Computed values

Compound	Symmetry	experiment	Method	V/N [Å³/atom]
strontium chlorate	#43	-	r2SCAN+rVV10	15
Al1 Zn1	#194	-	r²SCAN	15
Li3 Na1 Sn2	#194	-	r²SCAN	22
mercury dichloride	#62	volume = 27.37 Å³/atom (diffraction)	r2SCAN+D4	27
B1 Cl1 S1	#14	-	r2SCAN+rVV10	17
La1 Li2 Pd2	#139	-	r²SCAN	20
Os1 Sb1 Zr1	#216	-	r²SCAN	21
Ca1 F6 Ga2	#14	-	r²SCAN	21
caesium sulphide	#62	volume = 39.93 Å³/atom (diffraction)	r2SCAN+rVV10	39
As4 Ba3 S15 Sn6	#160	-	r2SCAN+rVV10	26
As1 Ca2 Ni1	#63	-	r²SCAN	21
titanium nitride fluoride	#129	-	r2SCAN+rVV10	11
LaVGe3	P63/mmc	-	r²SCAN	20
double perovskite Sr2ZnTeO6	#87	-	r2SCAN+rVV10	12
6H-lead diiodide	-	volume = 41.84 Å³/atom (diffraction)	vdW-DF3-opt2	42
H3 Ir1 Mg2	#42	-	r²SCAN	11